Computed values

compound; symmetry; system; functional; remark; result; observed
ordered Sn0.5GeSi1.5N4; Pm, no. 6; neutral germanium vacancy (site 2 of 2), supercell of 28 atoms; DFT-PBEsol; doubtful: the moment doesn't fit the electron count, so bands are partly filled on this k-mesh; "calculated largest gap near E_F 1.818 eV; calculated energy separation between the highest filled and lowest empty states 0.000 eV"; -
ordered Ba0.5SrCa1.5Hg2; Pm, no. 6; -; DFT-r2SCAN; doubtful: it includes the strain energy of another functional's geometry; energy of mixing ΔE_mix (reference states: Sr3Ca3Hg4 and Ba3Ca3Hg4, both in space group Amm2) 1.859 meV atom⁻¹; -
Cu2Al3; P-1; neutral N interstitial, 35-atom cell, Cu-rich; DFT-r2SCAN; doubtful: it includes the strain energy of another functional's geometry; formation energy E_f -0.75 eV; -
NbWSe4; P-6m2, no. 187; -; GFN1-xTB (tight binding); -; average DOS within approximately ±0.4 eV of the Fermi level 0.579 states/eV per atom; -
(010) InGa2As3 surface; Imm2, no. 44; film thickness 18.7 Å; WC; doubtful: it includes the strain energy of another functional's geometry; γ_surf 0.64 J m-2; -
(010) ordered BiSbS1.5Te1.5 surface; Cm, no. 8; film thickness 4.1 Å; DFT-r2SCAN; -; E_vac − E_CBM 3.48 eV; -
SnPtS3Se; P3m1, no. 156; neutral selenium-on-sulfur antisite defect (site 2 of 3), 24-atom supercell, -0.8% in-plane biaxial strain, (0001)-oriented in the ordered crystal's frame; PBE+D3(BJ); -; "mean outward NN displacement Δr around the defect 0.026 angstrom; maximum atomic displacement in the host lattice 0.070 angstrom"; -
ordered Cd0.5Mg0.5Se0.375Te0.625; Pm, no. 6; -; HSE06@PBE; -; calculated bandgap energy 1.85 eV; -
Si2N2O; Cmc21, no. 36; neutral silicon vacancy, supercell of 30 atoms; DFT-PBEsol; -; "net spin magnetic moment per cell 4.001 μB; maximum local spin moment 0.613 μB"; -
ReMoO6; P4/nmm, no. 129; tantalum replacing rhenium, sublattice concentration 1/4; DFT-PBE; -; "a-axis lattice constant 5.324 angstrom; cell length c 8.009 angstrom; doped-site bond distance d_avg, averaged over the 6 nearest neighbours 2.018 angstrom; change in cell volume per atom 3.300 %"; -
2H-WS2; P63/mmc; sheet, 2 layers; DFT-HSE06; -; IP 5.77 eV; WS2 (R3m): ionisation energy = 5.74 eV (film, 1 layer)
Si3H; -; sheet, F-terminated in place of the outermost H; DFT-PBE; -; calculated minimum direct band gap 1.341 eV; -
InGaAlP3; P3m1; -; DFT-PBE; doubtful: it includes the strain energy of another functional's geometry; ΔH_f -0.41 eV atom⁻¹; -
(11-20) wurtzite AlAs surface; P63mc, no. 186; film thickness 12.1 Å; MS2; doubtful: it includes the strain energy of another functional's geometry; γ_surf 0.81 J m-2; -
ordered ScAuSn0.25Ge0.75; P-43m, no. 215; -; DFT-PBEsol; -; bulk modulus K 106 GPa; -
monoclinic NaOH; P21/m; (010) surface, 5.1 Å film; HSE06@PBE; -; calculated minimum direct band gap 4.113 eV; -
LiInO2; R-3m; -; DFT-PBEsol; -; "min. optical phonon freq. at Γ (imag. as negative) 112.5 cm-1; average high-frequency dielectric constant 4.153; orientationally averaged refractive index in the long-wavelength limit 2.038; birefringence Δn (n_e − n_o) -0.179"; -
TiMoFe2; P4/mmm; (110) surface, 6.3 Å film; DFT-PBE; -; "average DOS within approximately ±0.2 eV of the Fermi level 0.908 states/eV per atom; electron spin polarization in an energy window around E_F 8.98 %; maximum local spin moment 1.247 μB"; -
(0001) ilmenite-type NiTiO3 surface; -; film thickness 13.6 Å; DFT-PBEsol; not the ground state; maximum local spin moment 1.442 μB; -
(010) La2HgPbSi2 surface; Imm2, no. 44; film thickness 9.1 Å; DFT (LDA); -; average DOS within approximately ±0.2 eV of the Fermi level 0.401 states/eV per atom; -
(110) Si2CGe surface; Pmn21, no. 31; film thickness 12.7 Å; DFT-r2SCAN; -; IP 4.79 eV; -
Mo3SSe3Te2; -; neutral molybdenum vacancy (next to 2 S, 2 Se and 2 Te) in a sheet, supercell of 27 atoms; revPBE; doubtful: the k-points may have missed a band edge, or a crossing of bands; IP 4.83 eV; -
(110) full-Heusler MnRh2Sn surface; -; film thickness 8.8 Å; DFT (LDA); -; magnetization M 1.08 μB per atom; -
W2MoSi4Ge2; C2; (001) surface, 6.7 Å film; DFT-PBE; -; "mean nearest-neighbor separation 2.534 angstrom; slab thickness between the outermost nuclei 4.969 angstrom; shortest interatomic contact 2.447 angstrom"; -
tetragonal ZrO2; -; nitrogen replacing oxygen, 12.5% N doping; HSE06@PBE; doubtful; calculated largest gap near E_F 2.059 eV; undoped ZrO2 (tetragonal, P42/nmc): band gap = 5.8 eV
ordered Hf0.75Zr0.25O2; I-42m, no. 121; neutral hafnium vacancy (site 2 of 2), supercell of 24 atoms; DFT (LDA); -; "calculated largest gap near E_F 3.781 eV; calculated energy separation between the highest filled and lowest empty states 0.000 eV"; -
(0001) t-Te surface; -; film thickness 4.0 Å; DFT-r2SCAN; doubtful: it includes the strain energy of another functional's geometry; γ_surf 0.52 J m-2; -
MgSnSb2; R3m; Bi substituting for Sn, 1 in 7; PET-OMat-S (machine-learned potential); -; substitutional energy 0.47 eV; -
ordered ScTe0.5Se0.5; P3m1, no. 156; iodine replacing tellurium (site 2 of 3), sublattice concentration 1/9; DFT (LDA); -; average DOS within approximately ±0.4 eV of the Fermi level 0.615 states/eV per atom; -
InCl; -; (001) film, about 9 Å thick, with Ag for the outermost In; DFT-PBE; -; IP 6.10 eV; -
(100) CeIr2P2 surface; P4/nmm, no. 129; film thickness 6.2 Å; DFT-PBEsol; -; calculated bandgap energy 0.00 eV; -
BiSb3Se6; Cm, no. 8; neutral bismuth-on-selenium antisite defect (site 6 of 6), 30-atom cell, μ_i = μ_i(pure element); SevenNet-l3i5+D3(BJ) (machine-learned potential); -; formation energy E_f 1.57 eV; -